Computed values

Q: What does PBEsol give for Cu$_{\mathrm{Al}}$ (site 2 of 3) in orthorhombic ordered Nb$_{0.5}$Ta$_{0.5}$Al$_{3}$ [Cmmm, orthorhombic] (1 in every 24 substituted)?
A: The density of states within about 0.4 eV of the Fermi level is 0.250 states/eV per atom.

Task: estimate the LDA result for a sheet of Ge2C3 [R3m] (2 layers) (remark: doubtful).
Answer: work function 4.93 eV

Task: estimate the r2SCAN result for MgZn5O6 [P3m1].
Answer: theoretical widest gap near the Fermi level 1.494 eV and theoretical gap between filled and empty levels 1.494 eV

Task: estimate the PBE+D3(BJ) result for the (110) tetragonal H1 I1 Na1 Rb1 surface [P4mm, tetragonal] (12.3 Å thick film).
Answer: theoretical smallest direct gap 3.257 eV

Task: estimate the r2SCAN+rVV10 result for an ultrathin sheet of tetragonal Br1 O1 Sb1 [P4/nmm, tetragonal] (1 monolayer).
Answer: electron affinity 4.96 eV

Task: estimate the SCAN result for As$_{\mathrm{i}}^{×}$ in orthorhombic As1 In3 P2 [Pmm2, orthorhombic] (periodic cell with 24 atoms).
Answer: net spin moment of the cell 0.996 μB and largest spin moment on one atom 0.239 μB

Task: estimate the HSE06@PBE result for an ultrathin sheet of orthorhombic ordered SnS$_{0.5}$Se$_{0.5}$ [Pmc2$_{1}$, orthorhombic] (thickness of 4 layers).
Answer: theoretical band gap 1.09 eV

Task: estimate the SevenNet-l3i5 (machine-learned potential) result for orthorhombic MnP [Pnma, orthorhombic].
Answer: volume 11.9 Å³ per atom
Experimentally, it has a volume of 12.34 Å³/atom (diffraction).

Q: What does PBE give for rhombohedral LaFeO$_{3}$ [R-3c, rhombohedral]?
A: The volume is 11.8 Å³ per atom.
When LaFeO3 (Pnma) is measured, the volume is 12.14 Å³/atom (275 K, diffraction).

Q: What does PBEsol give for monoclinic C1 P5 Ti6 [P2/m, monoclinic]?
A: The density of states within about 0.4 eV of the Fermi level is 0.552 states/eV per atom.

Task: estimate the HSE06 result for the (100) orthorhombic ordered InTe$_{0.5}$S$_{0.5}$ surface [Pmn2$_{1}$, orthorhombic] (6.3 Å thick film) (remark: doubtful: the step to a band edge, which was taken from another method's bands, may not hold here).
Answer: theoretical smallest direct gap 0.803 eV

Task: estimate the PBE+D3(BJ) result for an ultrathin sheet of trigonal Pt1 Se1 Te1 [P3m1, trigonal] (thickness of 2 layers).
Answer: cleavage energy 0.90 J/m²

Task: estimate the PBE result for the (11-20) rhombohedral ordered AlP$_{0.6}$As$_{0.4}$ surface [R3m, rhombohedral] (7.9 Å thick film).
Answer: theoretical band gap 1.29 eV

Task: estimate the PBEsol result for the (001) tetragonal C2 Hf3 N1 surface [I4/mmm, tetragonal] (13.7 Å thick film).
Answer: mean distance to the nearest neighbour 2.217 Å, distance between the film's outermost nuclei 11.35 Å and shortest distance between two atoms 2.136 Å

Q: What does r2SCAN+D3(BJ) give for an ultrathin sheet of tetragonal Cu1 O2 Sn1 [P4mm, tetragonal] (thickness of 2 layers)?
A: The cleavage energy is 0.34 J/m².

Task: estimate the PBE result for a substitutional vanadium impurity at the Ti site in MAX-phase Ti$_{2}$CGe (1 in every 16 substituted) (remark: doubtful: the average over energy may be far from the value at the Fermi level itself, and can even change the other way).
Answer: density of states within about 0.4 eV of the Fermi level 0.444 states/eV per atom